Calculated properties

LiHS (lithium hydrogen sulfide) (Ama2, No. 40)
functional: r2SCAN meta-GGA
volume: 15.7 Å³/atom
measured: volume 15.90 Å³/atom (diffraction)

rock-salt barium telluride
functional: r2SCAN+rVV10
electron effective mass: 0.38 m_e

YBi2O3Cl3 (P21/m)
functional: HSE06 hybrid DFT
computed band gap: 4.36 eV

Li9Cu5Si5 (I-4, No. 82)
functional: r2SCAN meta-GGA
ratio of the second-greatest to the greatest of the three principal plasma energies: 1

BaNd2ZnO5 (I4/mcm)
functional: HSE06 hybrid DFT
remark: 4f levels left out
computed band gap: 4.53 eV

SrPdS2 (Cmcm)
functional: r2SCAN meta-GGA
magnetic moment: 0.00 μB/atom

K2Pd3Te4 (Fddd, No. 70), temperature: 300
functional: Boltzmann equation in PET-MAD, on a structure that the potential relaxed and DFT didn't
mean lattice thermal conductivity at 300 K by the Boltzmann equation in a learned potential: 0.32 W/(m K)
lattice thermal conductivity in its best direction at 300 K by the Boltzmann equation in a learned potential: 0.39 W/(m K)
lattice thermal conductivity in its worst direction at 300 K by the Boltzmann equation in a learned potential: 0.21 W/(m K)
ratio of the best direction's lattice thermal conductivity to the worst's at 300 K by the Boltzmann equation in a learned potential: 1.88
mean lattice thermal conductivity with one isotope of each element at 300 K by the Boltzmann equation in a learned potential: 0.32 W/(m K)
mean width of the phonons, as a share of their frequency, at 300 K by the Boltzmann equation in a learned potential: 5.6 %

Tl2HfCl6 (thallium hafnium chloride) (Fm-3m, No. 225)
functional: r2SCAN, averaged at 300 K
mean hole mass: 1.906 mₑ